K₂Li₂ZrSe₄ (C222, orthorhombic)
functional: r2SCAN meta-GGA
hole mass (harmonic mean over directions): 0.934 m_e
highest zone-centre vibration of the computed cell: 434.0 cm⁻¹

Ru₃AuAl₄ (Pmmm, orthorhombic)
functional: r2SCAN meta-GGA
energy of formation: -0.73 eV per atom

TcNiPdSe₆ (P312, trigonal)
functional: rev-vdW-DF2
remark: doubtful: a missing or small moment may come from starting with too little spin, or none
net moment: 0.00 μB per atom

Mg₆IrPd₂ (P-3m1, trigonal)
functional: r2SCAN meta-GGA
energy of formation: -0.41 eV per atom

MgCd₂ZnS₄ (P-42m, tetragonal)
functional: HSE06 hybrid DFT
remark: doubtful: it includes the strain energy of another functional's geometry
energy of mixing from Mg3ZnS4 and Cd3ZnS4 in the P-43m structure: 0.483 meV/atom

Rb₂PdCuF₆ (Fm-3m, cubic), keeping the Rb₂PdAgF₆ lattice
functional: PBEsol+DMFT
largest lasting moment of a d shell in the paramagnet: 1.851 μB
largest instantaneous moment of a d shell: 1.887 μB

PbB₂S₄ (I422, tetragonal)
functional: SCAN
remark: doubtful: it includes the strain energy of another functional's geometry
energy of formation: -0.57 eV per atom

α-V2O5 (Pmmn), +1% biaxial strain in the (001) plane
functional: DFT-LDA
calculated smallest direct gap: 1.980 eV
measured: unstrained V2O5 (Pmmn): smallest direct gap 2.3 eV (powder, diffuse reflectance)

MgZnCd₂Te₄ (Cm, monoclinic)
functional: PBEsol+D3(BJ)
hole mass (harmonic mean over directions): 0.237 m_e
energy of mixing from MgCdTe2 and ZnCdTe2 in the Cm structure: 5.953 meV/atom

La₃RuSb (Pm-3m, cubic)
functional: optB88-vdW
volume: 32.1 Å³ per atom

Co₂SiGe₂ (P-3m1, trigonal)
functional: HISS
remark: without LO-TO splitting
top optical phonon: 329 cm⁻¹

RhAsSe (P2₁3, cubic)
functional: DD-r2SCANH+SOC
calculated band gap: 1.34 eV

MgTiAuPd (F-43m, cubic)
functional: r2SCAN+SOC
density of states within about 0.2 eV of the Fermi level: 0.776 states/eV per atom
mean Fermi velocity: 3.889 10⁵ m/s

alpha-Ga2O3 (R-3c), -3.6% biaxial strain in the (10-10) plane
functional: HSE06 hybrid DFT
calculated smallest direct gap: 5.083 eV
measured: unstrained Ga2O3 (corundum, R-3c): smallest direct gap 5.32 eV

Ba4RhAsCl2 (P2/m)
functional: r2SCAN+D3(BJ)
volume: 34.3 Å³ per atom

GaAl₅P₅As (Cm, monoclinic)
functional: r2SCAN meta-GGA
calculated band gap: 1.82 eV

BaPbW₂O₆ (Fm-3m, cubic)
functional: r2SCAN meta-GGA
density: 10.32 g/cm³
mean distance to the nearest neighbour: 2.177 Å
lattice constant a: 8.043 Å
mean distance from Ba to its 12 nearest neighbours: 2.844 Å
mean distance from Pb to its 12 nearest neighbours: 2.844 Å

ordered Cs₀.₇₅Rb₀.₂₅O (C2, monoclinic)
functional: GAM
remark: doubtful: it includes the strain energy of another functional's geometry
energy of formation: -0.79 eV per atom

CuNi₄Al₅ (P4/mmm, tetragonal)
functional: HSE06 hybrid DFT
calculated band gap: 0.00 eV

CsNa₂Bi (Pmmn, orthorhombic), -1.5% [010] uniaxial strain
functional: HSE06 hybrid DFT
remark: without LO-TO splitting
top optical phonon: 182 cm⁻¹

NaScGeO4 (I-4)
functional: GGA-PBEsol
volume: 16.2 Å³ per atom

TaIrSi (F-43m, cubic)
functional: RS-DDH
calculated band gap: 1.14 eV

SrCaCdAsP (Cmc21)
functional: SevenNet-0+D3(BJ) (machine-learned potential)
shear modulus (Hill average): 21.65 GPa
Young's modulus (Hill average): 56.48 GPa
highest zone-centre vibration of the computed cell: 256.0 cm⁻¹
Poisson's ratio (Hill average): 0.305
longitudinal speed of sound in a polycrystal: 4.095 km/s
transverse speed of sound in a polycrystal: 2.170 km/s

Sc₂IrAg (Fm-3m, cubic)
functional: HISS
density of states within about 0.2 eV of the Fermi level: 0.396 states/eV per atom
mean Fermi velocity: 6.354 10⁵ m/s